{"formula": "Ho3O4Cl", "sg": "Cmcm", "xc": "r²SCAN+rVV10", "remark": "4f moments left out", "magnetic moment [μB/atom]": 0.00}
{"formula": "Co2Zr8N", "sg": "No. 12", "case": "temperature: 300", "xc": "Boltzmann equation in r²SCAN", "remark": "without scattering by electrons; metallic, and in good metals electrons carry most of the heat; the lattice part leaves out scattering by electrons, so may be too high", "isotropic average of the lattice thermal conductivity tensor at room temperature (Boltzmann transport, r2SCAN meta-GGA) [W/m·K]": 5.73, "lattice thermal conductivity along the least conductive direction at room temperature (BTE, r2SCAN) [W/m·K]": 4.08, "κL,max/κL,min at room temperature (r2SCAN, BTE)": 1.94}
{"formula": "In2ZnY3", "sg": "No. 123", "case": "(102) facet", "xc": "r2SCAN meta-GGA", "work function Φ [eV]": 3.61}
{"formula": "La3Sb2S", "sg": "P-3m1", "xc": "r2SCAN meta-GGA", "modulus of elasticity in shear [GPa]": 36, "E [GPa]": 90}
{"formula": "SnTi2O6", "sg": "No. 12", "xc": "HSE06 hybrid DFT", "calculated minimum direct band gap [eV]": 4.13}
{"formula": "Mn2Lu2O7", "sg": "No. 227", "measured": "saturation moment per atom 0.4727 μB (powder, 5 K, magnetization versus field)", "xc": "r2SCAN meta-GGA", "magnetic moment [μB/atom]": 0.55}
{"formula": "BaTe2O6", "sg": "No. 63", "xc": "HSE06 hybrid DFT", "calculated minimum direct band gap [eV]": 3.96, "bandgap calculated with spin–orbit coupling (SOC) [eV]": 3.38}
{"formula": "Cu2RbS3", "sg": "No. 12", "xc": "r2SCAN meta-GGA", "mass density [g cm⁻³]": 3.35, "energy relative to competing phases [meV per atom]": 172, "cohesive energy [eV per atom]": 3.33}
{"formula": "arsenopyrite-type RuSbS", "xc": "r²SCAN+rVV10", "heat of formation [eV per atom]": -0.55}
{"formula": "InRbTe2", "sg": "No. 166", "xc": "HSE06 hybrid DFT", "calculated minimum direct band gap [eV]": 1.37}
{"formula": "Sr3MnTiO7", "sg": "Cmcm", "case": "(010) surface", "xc": "r2SCAN meta-GGA", "surface energy [J m-2]": 0.68}
{"formula": "AlTc2Ti3", "sg": "No. 227", "xc": "r2SCAN meta-GGA", "magnetic moment [μB/atom]": 0.00}